Computed values

Mo in Im-3m, (111) surface, 4.6 Å film by CHGNet 0.3.0 (machine-learned potential) → surface energy per unit area 2.5 J m⁻² [experiment: Mo (bcc, Im-3m): mean surface energy 2.2 J/m²]
Br3Cl3Cr2, 2D sheet by GGA-PBEsol (remark: doubtful) → ionisation energy 6.2 eV
tetragonal Mg3S5Zn2 in I4/mmm, #139 by GGA-PBEsol → unit-cell parameter a 3.620 Å, unit cell dimension c 25.59 Å
tetragonal molybdenum digermanide by GGA-PBE → unit-cell parameter a 3.334 Å, unit cell dimension c 8.285 Å, ρ 8.699 g cm⁻³, average nearest-neighbor distance 2.692 Å, shortest nearest-neighbor distance 2.682 Å [experiment: a = 3.313, c = 8.195 Å (β, X-ray diffraction), density 8.91 g/cm³ (β, MoSi2 type, X-ray)]
marcasite iron ditelluride in Pnnm, #58 by r2SCAN meta-GGA → density of states within about 0.4 eV of the Fermi energy 0.106 states/eV per atom
(10-10) trigonal N3TiZr2 surface in P-3m1, #164, 10.9 Å thick film by GGA-PBE → E_vac − E_F 3.6 eV
trigonal Al4GaInP6 in P3m1, #156 by GGA-PBE → m_h* (harmonic average over directions) 0.379 m_0
orthorhombic Cu2Fe4NiPt in Amm2, #38 by r2SCAN meta-GGA → density of states within about 0.4 eV of the Fermi energy 0.675 states/eV per atom, degree of spin polarisation around E_F -62.58 %, highest spin moment of any atom 2.964 Bohr magnetons, excess enthalpy over a mechanical mixture of P-6m2 Fe6PtNi and P-6m2 Cu6PtNi 0.074 meV atom⁻¹
tetragonal H8Li3N4Na in I-4, #82, neutral lithium monovacancy (6-fold site), 32-atom host supercell by GGA-PBEsol → average outward breathing displacement of the defect's nearest neighbours 0.026 Å, largest host-atom relaxation distance 0.538 Å
ScAlO3 in R3c by GGA-PBE → m_h* (harmonic average over directions) 1.103 m_0
trigonal Ge2P6Pb3Sn in P31m, #157 by MACE-MPA-0 (machine-learned potential) (remark: doubtful: it includes the strain energy of another functional's geometry) → formation enthalpy 0.1 eV per atom
(010) orthorhombic AsGaIn2N2 surface in Imm2, #44, 5.6 Å thick film by GGA-PBEsol → average nearest-neighbor distance 2.133 Å, distance between the top and bottom atomic planes of the slab 4.699 Å, shortest nearest-neighbor distance 1.929 Å
trigonal CMo2N2Nb in P3m1, #156, fluorine replacing carbon, 1 of 4 replaced by GGA-PBE → unit-cell parameter a 2.931 Å, unit cell dimension c 8.645 Å, mean dopant-site bond length (CN = 6) 2.326 Å, relative change in mean atomic volume 1.640 %
tetragonal As2BIn2P in I-4m2, #119 by GGA-PBE → cell volume per atom 23 Å³ per atom
alumotantite (aluminum tantalate) by GGA-PBEsol → unit-cell parameter a 4.474 Å, length of lattice vector b 11.30 Å, unit cell dimension c 4.767 Å, ρ 7.496 g cm⁻³, average nearest-neighbor distance 1.892 Å, shortest nearest-neighbor distance 1.879 Å [experiment: a = 4.473, b = 11.308, c = 4.775 Å (diffraction, on the paper's own axes), density 7.47 g/cm³ (alumotantite)]
orthorhombic HfNbO8Ti2 in C222, #21 by GGA-PBE → formation enthalpy -3.1 eV per atom
NbPO5 in P4/nmm, neutral Nb vacancy, 28-atom cell, from the pure elements by GGA-PBE → defect formation energy 17.9 eV
(110) rock salt silver chloride surface in Fm-3m, #225, 9.6 Å thick film by HSE06@PBE → computed VBM–CBM gap 2.4 eV [experiment: bulk AgCl (Fm-3m): band gap 3.2 eV (298 K)]
wurtzite indium antimonide by r2SCAN meta-GGA (remark: doubtful: the gap is so narrow that the bands may be crossed or inverted) → computed VBM–CBM gap 0.1 eV [experiment: InSb (zincblende, F-43m): band gap 0.18 eV (298 K)]
trigonal Mo4S5Se3 in P3m1, #156, indium replacing molybdenum (site 3 of 4), 1 of 12 replaced by PBE+D3(BJ) → unit-cell parameter a 3.240 Å, unit cell dimension c 24.41 Å, mean dopant-site bond length (CN = 6) 2.612 Å, relative change in mean atomic volume 1.912 %
rhombohedral NbPScTe2 in R3m, #160, 2D sheet, N = 3 layers by PBE+D3(BJ) → cleavage energy 0.6 J m⁻²
AlBP2 in P-4m2 by revPBE+D3 → cell volume per atom 16 Å³ per atom
orthorhombic aluminum oxyfluoride in Pmmn, #59, 2D sheet, N = 2 layers by PBEsol+D3(BJ) → ionisation energy 8.0 eV
(001) monoclinic Ge3Sn4 surface in C2/m, #12, 12.1 Å thick film by SCAN → E_vac − E_F 4.3 eV